First-principles data

revPBE predicts that ScInN2 (P-3m1) has a calculated largest energy gap near the Fermi level of 0.757 eV and a calculated gap between the highest occupied and lowest unoccupied levels of 0.757 eV.
PBE gives rhombohedral ordered Ga0.75Al0.25P0.5As0.5 (#160) a calculated largest energy gap near the Fermi level of 0.960 eV and a calculated gap between the highest occupied and lowest unoccupied levels of 0.960 eV.
HSE06@PBE predicts that a neutral vacant Se site (next to 3 Cd and 1 Zn) in trigonal Cd3Zn3S4Se2 (#156) (36-atom simulation cell) has a calculated largest energy gap near the Fermi level of 1.822 eV and a calculated gap between the highest occupied and lowest unoccupied levels of 1.822 eV.
LDA gives monoclinic YScInN3 (#12) a calculated largest energy gap near the Fermi level of 0.790 eV and a calculated gap between the highest occupied and lowest unoccupied levels of 0.790 eV.
HSEsol gives trigonal Cd6S5Se (#156) a calculated largest energy gap near the Fermi level of 1.731 eV and a calculated gap between the highest occupied and lowest unoccupied levels of 1.731 eV.
HSE06 gives a neutral Ge antisite on the Sn site in orthorhombic ordered Sn0.5Ge0.5O2 (#30) (24-atom simulation cell) a calculated largest energy gap near the Fermi level of 2.880 eV and a calculated gap between the highest occupied and lowest unoccupied levels of 2.880 eV.
PBE gives a neutral vacant N site (site 6 of 8) in monoclinic GeSi2N4 (#6) (28-atom simulation cell) a calculated largest energy gap near the Fermi level of 1.051 eV and a calculated gap between the highest occupied and lowest unoccupied levels of 0.000 eV.
Measurements on GaAlO3 (alloy, R-3c) find a band gap of 6.45 eV (film, XPS energy-loss onset). PW91 gives Mg substituting for Ga in monoclinic GaAlO3 (dopant: Mg, 16.7%) a calculated largest energy gap near the Fermi level of 3.031 eV and a calculated gap between the highest occupied and lowest unoccupied levels of 0.000 eV.
revPBE gives Pb2ZrTiO6 (P4mm) a calculated largest energy gap near the Fermi level of 2.360 eV and a calculated gap between the highest occupied and lowest unoccupied levels of 2.360 eV.
When undoped ZnS (4H, P63mc) is measured, the band gap is 3.85 eV. B3LYP predicts that a neutral vacant Zn site (site 1 of 2) in 4H-ZnS (32-atom simulation cell) (remark: doubtful: the moment doesn't fit the electron count, so bands are partly filled on this k-mesh) has a calculated largest energy gap near the Fermi level of 2.514 eV, a calculated gap between the highest occupied and lowest unoccupied levels of 0.000 eV, a cell spin magnetic moment of 1 Bohr magnetons and a maximum spin magnetic moment on a single atom of 0.246 Bohr magnetons.
r2SCAN+rVV10 gives MoSi2-type OsAl2 (at a (001) biaxial strain of -1.6%) a calculated largest energy gap near the Fermi level of 0.494 eV and a calculated gap between the highest occupied and lowest unoccupied levels of 0.494 eV.
HSE03 predicts that orthorhombic ordered Cd0.5Hg0.5S0.5Se0.5 (#25) (remark: doubtful) has a calculated largest energy gap near the Fermi level of 0.590 eV.